Calculated properties

[HSE06+D3] C3H3BrO2 (Cmc2_1), pressurized to 3 GPa: onset of strong absorption (10 per μm) = 3.972 eV, reflectance at 589 nm = 9.673 %, refractive index at 589 nm = 1.903, extinction coefficient at 589 nm = 0.000, refractive index at 193 nm = 2.102, extinction coefficient at 193 nm = 0.245
[r2SCAN+D4] Kr (P6_3/mmc): volume = 47.0 Å³ per atom
[LDA] ordered NbMo0.5W0.5S3Se (P1): density of states within about 0.4 eV of the Fermi level = 0.490 states/eV per atom
[PBEsol] Ca2IrO4 (I4/mmm): reflectance at 589 nm = 12.33 %, refractive index at 589 nm = 2.054, extinction coefficient at 589 nm = 0.210, refractive index at 193 nm = 2.942, extinction coefficient at 193 nm = 1.617
[TM] Ti3AlC2 MAX phase, under biaxial strain of -3% in the (11-20) plane, other dimensions fixed: density of states within about 0.4 eV of the Fermi level = 0.299 states/eV per atom, energy relative to the unstrained cell = 33.52 meV/atom, mean in-plane stress, positive in tension = -14.76 GPa
[rVV10] NbPt4Se8Te2 (P3m1), ε_biax = +1.6% in the (0001) plane: density of states within about 0.4 eV of the Fermi level = 0.411 states/eV per atom, energy relative to the unstrained cell = 4.897 meV/atom, mean in-plane stress, positive in tension = 2.035 GPa
[r2SCAN] intermetallic Mn3Pd2Ni (Imma): net moment = 2.32 μB per atom
[SevenNet-0 (machine-learned potential)] intermetallic VNi5 (Cmmm): lowest optical phonon at the zone centre (negative if imaginary) = 154.2 cm⁻¹
[LDA] LiO2Br (P4_2/ncm) (remark: doubtful: it relaxed to a cell whose proportions differ from the given one's by over 8%): calculated band gap = 1.09 eV
[r2SCAN+rVV10] TiPdTe4 (titanium palladium telluride) (Cm): density of states within about 0.2 eV of the Fermi level = 0.361 states/eV per atom
[PBEsol] Ta2Si6C7Ge (R3m): calculated band gap = 0.00 eV
[LDA+SOC] α-MoTe2, +6.75% [1-100]/[0001] shear strain: calculated band gap = 0.71 eV [measured: unstrained MoTe2 (2H (alpha), P63/mmc): band gap 0.96 eV (77 K, scanning tunneling spectroscopy)]
[mBJ] MgB4 (Pnma), +1.2% biaxial strain in the (001) plane: hole mass (harmonic mean over directions) = 0.251 m_e
[r2SCAN+rVV10] PbGe4 (lead germanide) (R-3m) (remark: doubtful: it includes the strain energy of another functional's geometry): energy of formation = 0.12 eV per atom
[r2SCAN] TiMo2NiSi4 (titanium molybdenum nickel silicide) (Pm) (remark: doubtful: it relaxed to a cell whose proportions differ from the given one's by over 8%): energy of formation = -0.34 eV per atom
[vdW-DF3-opt2] Cd3Be5S4Se4 (P3m1): calculated band gap = 0.68 eV
[HLE17] W2SnS5Te (Cm): hole mass (harmonic mean over directions) = 0.713 m_e
[N12] Cu2CrGaO4 (P-3m1), spins up-up-down: calculated band gap = 1.04 eV [measured: CuGa0.5Cr0.5O2 (alloy, rhombohedral delafossite, R-3m): optical gap 3.13 eV (film, 300 K, UV-Vis transmittance)]
[r2SCAN+D3(BJ)] GeHF3 (P6_3), pressurized to 8 GPa: calculated band gap = 7.42 eV
[r2SCAN] La2Nb2SiO9 (C2/m) (remark: doubtful: it includes the strain energy of another functional's geometry): energy of formation = -3.30 eV per atom
[HSE06] intermetallic Sr2Pd3CuBi4 (P-4m2), uniaxial [100] strain of -2.4%: volume = 25.2 Å³ per atom
[PBEsol] Na2TaVS4 (P-6m2): volume = 16.7 Å³ per atom
[HSE06] Sc2Al3BN6 (R3), ε_biax = +1% in the (0001) plane: mean electron mass = 1.36 electron masses
[PBEsol+SOC] EuFCl (P4/nmm) (remark: doubtful: the gap is so narrow that the bands may be inverted): mean electron mass = 1.07 electron masses
[HSE12] Pb5Ge6C (Pm): calculated band gap = 0.00 eV
[HSE06] La2Au3Al4Ge (lanthanum gold aluminum germanide) (P-4m2), -3% axial strain along [100] at fixed cross-section: calculated band gap = 0.00 eV
[LDA] MgIn2SiN4 (I-42m), +0.8% biaxial strain in the (001) plane: calculated smallest direct gap = 1.650 eV
[HSE06] Mo3VSe3Te5 (P3m1), at 1.5 GPa: net moment = 0.08 μB per atom
[HLE17] MgC2 (magnesium carbide) (P4_2/mnm), under biaxial strain of +3% in the (100) plane, other dimensions fixed: calculated band gap = 3.75 eV
[r2SCAN] InGa2NAsP (Cm): energy relative to the Pm order with 67% unlike pairs = 5.632 meV/atom
[rev-vdW-DF2] HfSn2S2Se4 (P3m1): energy of formation = -0.76 eV per atom
[SevenNet-l3i5 (machine-learned potential)] intermetallic Rh7Au2 (P-31m): energy of formation = 0.10 eV per atom